{"compound": "WMoNiAl", "space_group": "F-43m", "system": "on the lattice of TaMoNiAl", "method": "DFT-HSE06", "lowest optical phonon at the zone centre (negative if imaginary) [cm⁻¹]": 172.4}
{"compound": "tetragonal Cs2BiOF5", "space_group": "I4mm", "method": "DFT-HSE06", "calculated band gap [eV]": 3.6}
{"compound": "rhombohedral BaCuSi2", "space_group": "R-3m", "method": "DFT-r2SCAN", "volume [Å³ per atom]": 21}
{"compound": "In3Ga2As5", "space_group": "R3m", "experiment": "In0.6Ga0.4As (alloy, F-43m): highest zone-centre phonon = 255 cm⁻¹ (far-infrared reflectivity)", "method": "SevenNet-l3i5 (machine-learned potential)", "remark": "without LO-TO splitting", "top optical phonon [cm⁻¹]": 224}
{"compound": "YSbO4", "space_group": "Cmmm", "method": "DFT-PBEsol", "hole mass (harmonic mean over directions) [m_e]": 1.925, "shear modulus (Hill average) [GPa]": 76.60, "Young's modulus (Hill average) [GPa]": 199.6, "Poisson's ratio (Hill average)": 0.303, "longitudinal speed of sound in a polycrystal [km/s]": 6.879}
{"compound": "hexagonal AgCu", "space_group": "P63/mmc", "system": "on the lattice of SnCu", "method": "DFT-r2SCAN", "density of states within about 0.2 eV of the Fermi level [states/eV per atom]": 0.285, "mean Fermi velocity [10⁵ m/s]": 8.660}
{"compound": "monoclinic TlMgGaI2Br4", "space_group": "C2", "method": "DFT-r2SCAN", "energy of formation [eV per atom]": -1.2}
{"compound": "NaLi3Se2", "space_group": "P-4m2", "method": "WC", "mean electron mass [electron masses]": 0.27}